L12 ScRh₃; MS2; magnetic moment: 0.00 μB/atom
bcc Ta; AM05; volume: 17.6 Å³/atom [lab value: volume 18.01 Å³/atom (diffraction)]